DFT (r2SCAN) predicts that monoclinic SiSeBr2 (space group C2/m, No. 12) (at the lattice parameters of SiTeBr2) has a density of states within about 0.2 eV of the Fermi energy of 0.291 states/eV per atom.
PET-MAD-S 1.6 (machine-learned potential) gives monoclinic Ga4PAs2Sb (space group Pm, No. 6) a V/N of 23.5 Å^3/atom.
DFT (r2SCAN) gives a two-dimensional crystal of PbO (at the lattice parameters of SnO) a mean nearest-neighbour (NN) spacing of 2.278 angstrom, a thickness between the outermost atoms of 2.546 angstrom and an average Pb-site bond length (4 nearest neighbors) of 2.278 angstrom.
DFT (r2SCAN) predicts that monoclinic Cu3In2AlO6 (space group C2/m, No. 12) (+3% biaxial strain in (001), no Poisson relaxation) has a calculated minimum vertical band gap of 1.336 eV.
r2SCANh gives vacancy-ordered double perovskite Cs2SnCl6 (+2.4% biaxial strain parallel to (001)) a calculated minimum vertical band gap of 3.960 eV. Experimentally, unstrained Cs2SnCl6 (Fm-3m) has an optical gap of 4.53 eV (powder, diffuse reflectance).
PBE+D3 predicts that orthorhombic ZnSnCSe (space group I212121, No. 24) (uniaxially strained by -0.75% along [010]) has a V/N of 19.7 Å^3/atom.
DFT (PBE) gives rhombohedral Na2TaNbO6 (space group R3, No. 146) (remark: doubtful) a hole eff. mass (directional harmonic avg.) of 3.348 m₀.
PBEsol+D3(BJ) predicts that rhombohedral La2NP (space group R-3m, No. 166) has a calculated electronic band gap of 0.00 eV.
DFT (PBEsol) predicts that Cu6S2HCl (space group C2) has a formation energy from the elements of -0.13 eV/atom.
DFT (PBE) gives ZrSiO4 (space group Cmmm) (at 3 GPa) a calculated electronic band gap of 1.32 eV. When ZrSiO4 (amorphous) at ambient pressure is measured, the band gap is 6.0 eV.
DFT (PBE) predicts that tetragonal EuGa3Al (space group I4mm, No. 107) (+2.4% [001] uniaxial strain, lateral dimensions fixed) has a magnetic moment of 1.38 Bohr magnetons per atom.
GFN1-xTB (tight binding) predicts that rhombohedral Co4NiSi10 (space group R-3m, No. 166) (+1.6% biaxial strain parallel to (10-10)) has a V/N of 14.1 Å^3/atom.